DFT results

With HSE06, we obtain for Mg2SSe in R-3m a theoretical smallest direct gap of 3.713 eV.

Calculations on monoclinic HfO₂ in P2₁/c (under uniaxial strain of -3.6% in the [100] direction) with TASK yield a theoretical smallest direct gap of 5.695 eV. As measured, unstrained HfO2 (monoclinic, P21/c) has a smallest direct gap of 5.61 eV (powder, 300 K, diffuse reflectance).